Simulation summary

We ran r²SCAN on Ge_P (site 3 of 3) in Ga4Al2P3As3 (space group No. 156) (on 1 of 9 sublattice sites) and found that its lattice constant a is 3.924 Å, its lattice constant c is 19.53 Å, its mean distance from the doped site to its 4 nearest neighbours is 2.436 Å and its change in volume per atom is 0.713 %. We ran rev-vdW-DF2 on 1T-SnSSe and found that its lattice constant a is 3.776 Å and its lattice constant c is 5.983 Å. We ran DFT-LDA on SnSi3 (space group P3m1) and found that its lattice constant a is 3.986 Å, its lattice constant c is 6.622 Å, its density is 3.699 g/cm³, its mean distance to the nearest neighbour is 2.401 Å and its mean distance from Si to its 4 nearest neighbours is 2.436 Å. We ran GGA-PBEsol on a sheet of LuInAsCl and found that its lattice constant a is 3.917 Å and its height between the outermost atoms is 4.894 Å. We ran r²SCAN on chalcopyrite LiGaSe2 and found that its lattice constant a is 5.870 Å and its lattice constant c is 10.84 Å. In experiments on it, a = 5.861, c = 10.728 Å (powder X-ray diffraction). When P substituting for Si (site 2 of 5) in GeSi5 (space group Pmma) (1 in 40) is calculated with GGA-PBEsol, the lattice constant a is 3.870 Å, the lattice constant b is 3.879 Å, the lattice constant c is 16.35 Å, the mean distance from the doped site to its 4 nearest neighbours is 2.369 Å and the change in volume per atom is -0.484 %. When TiSi2 (space group No. 71) is calculated with GGA-PBE, the lattice constant a is 2.965 Å, the lattice constant b is 3.413 Å, the lattice constant c is 8.415 Å, the density is 4.056 g/cm³, the mean distance to the nearest neighbour is 2.644 Å and the shortest distance between two atoms is 2.626 Å. In the lab, TiSi2 (Fddd) shows a density of 4.07 g/cm³. We ran GGA-PBE on WGeSi (space group No. 6) and found that its lattice constant a is 4.657 Å, its lattice constant b is 4.652 Å and its lattice constant c is 8.063 Å.